With r2SCAN, we obtain for Ba2Pd6BiAs [R-3m] an atomic volume of 23.7 A^3/atom.
Calculations on Ca2MgRh2 [Immm] with r2SCAN yield an atomic volume of 21.3 A^3/atom.
Calculations on Y3Ge [P4_2/n] with r2SCAN yield an atomic volume of 27.7 A^3/atom.
Calculations on PtCuAu6 [P4/mmm] with r2SCAN yield an atomic volume of 16.6 A^3/atom.
Calculations on Sr2Rh3IrSn4 [P-4m2] with r2SCAN yield an atomic volume of 22.2 A^3/atom.
Calculations on Y4SiTe2Se [P2/m] with r²SCAN+rVV10 yield an atomic volume of 26.7 A^3/atom.
With r2SCAN, we obtain for CdAmTiSbO7 [Imma] an atomic volume of 12.4 A^3/atom.
In experiments on C14H26CoO6 (P-1), the volume is 8.88 Å³/atom (298 K, diffraction). With r²SCAN+rVV10, we obtain for C14H26CoO6 [P-1] an atomic volume of 8.1 A^3/atom.
Calculations on Y2Cu3Al9 [C2/c] with r2SCAN yield an atomic volume of 16.7 A^3/atom.
With r2SCAN, we obtain for PtZn5 [Cmmm] an atomic volume of 14.0 A^3/atom.
Calculations on Li2Au [Pnma] with r2SCAN yield an atomic volume of 15.4 A^3/atom.
Calculations on LaMg16Al12 [I-43m] with r2SCAN yield an atomic volume of 20.1 A^3/atom.
Calculations on MgCoGe [P4/nmm] with r2SCAN yield an atomic volume of 15.2 A^3/atom.
With r2SCAN, we obtain for YMgPd4 [F-43m] an atomic volume of 17.7 A^3/atom.
Calculations on La2Mg4PtAu [Amm2] with r2SCAN yield an atomic volume of 24.1 A^3/atom.
With r²SCAN+rVV10, we obtain for BaTe2 (barium ditelluride) [C2/c] an atomic volume of 40.4 A^3/atom.
With r2SCAN, we obtain for InAl5 [C2/m] an atomic volume of 17.7 A^3/atom.
With r²SCAN+rVV10, we obtain for C28H32MnN10O8 [P-1] an atomic volume of 9.4 A^3/atom.
As measured, MnPd3 (I4/mmm) has a volume of 14.83 Å³/atom (diffraction). Calculations on MnPd3 [Fm-3m] with r2SCAN yield an atomic volume of 15.1 A^3/atom.
With r2SCAN, we obtain for Tl2SrMgF6 [C2/m] an atomic volume of 16.5 A^3/atom.
Calculations on NaPtIn5 [P4/mmm] with r2SCAN yield an atomic volume of 23.4 A^3/atom.
In the lab, SrCuF4 (I4/mcm) shows a volume of 14.16 Å³/atom (diffraction). With r2SCAN, we obtain for SrCuF4 [I41/a] an atomic volume of 14.3 A^3/atom.
With r²SCAN+U, we obtain for BaCdPuO5 [C2/c] an atomic volume of 17.7 A^3/atom.
With r2SCAN, we obtain for Ti6C2O3N [C2/m] an atomic volume of 9.9 A^3/atom.
Calculations on La2PtGa [P2_1/m] with r2SCAN yield an atomic volume of 26.8 A^3/atom.
With r2SCAN, we obtain for Mg6PdCu2 [Immm] an atomic volume of 17.9 A^3/atom.
With r2SCAN, we obtain for Zn11InGa [C2/m] an atomic volume of 16.2 A^3/atom.
With r²SCAN+U+rVV10, we obtain for K2MoBr6 [I4/m] an atomic volume of 30.5 A^3/atom.
Calculations on PdPt3As [Cmcm] with r2SCAN yield an atomic volume of 16.2 A^3/atom.
Calculations on NaCaPS4 [P21/m] with r2SCAN yield an atomic volume of 23.2 A^3/atom.
Calculations on Cs3CaV2O8 [C2/m] with r2SCAN yield an atomic volume of 19.5 A^3/atom.
Calculations on Zr4PdPt [Cmmm] with r2SCAN yield an atomic volume of 20.0 A^3/atom.